Calculated properties

Q: What does PBEsol give for Cu3ScSe3 (space group R-3)?
A: The m_e* is 0.88 m_e.

Task: estimate the LAK result for TiBiO3 (space group Pm-3m).
Answer: average DOS within approximately ±0.2 eV of the Fermi level 0.509 states/eV per atom

Q: What does SCAN give for a sheet of ZrS2 (-0.75% uniaxial strain along a shortest lattice vector)?
A: The IP is 6.78 eV.

Q: What does PBE give for B2 CoSi?
A: The magnetization M is 0.32 μB/atom.

Q: What does r2SCAN give for Mn4TlSbO9 (space group C2/m)?
A: The maximum spin magnetic moment on a single atom is 3.850 μB.

Task: estimate the PBEsol result for Zn2HgS3 (space group P3m1) (ε_biax = +0.5% in the (0001) plane).
Answer: volume 21.3 A^3/atom

Task: estimate the GFN1-xTB (tight binding) result for In5P2As3 (space group Imm2) (ε_biax = +1% in the (010) plane) (remark: without LO-TO splitting).
Answer: ω_max(Γ) 336 cm^-1

Q: What does BLYP give for WIrS (space group Pmn21)?
A: The average DOS within approximately ±0.2 eV of the Fermi level is 0.965 states/eV per atom.

Experimentally, Bi2Mg2Eu (P-3m1) has a saturation moment per atom of 1.36 μB (trigonal CaAl2Si2-type, single crystal, 2 K, SQUID magnetometry).
Q: What does PBE give for Bi2Mg2Eu (space group P-3m1)?
A: The magnetization M is 1.40 μB/atom.

Task: estimate the LDA (VWN) result for Fe5Mn3 (space group Cmm2) (pressure: 12 GPa).
Answer: magnetization M 1.44 μB/atom

Task: estimate the LDA result for W2S3Se (space group P-6m2) (P-6m2 order with 20% unlike pairs) (remark: doubtful: it includes the strain energy of another functional's geometry).
Answer: ΔE vs. P3m1 order 0.835 meV atom⁻¹

Task: estimate the PET-OMat-S (machine-learned potential) result for Ti2GeSi3 (space group C2).
Answer: volume 14.6 A^3/atom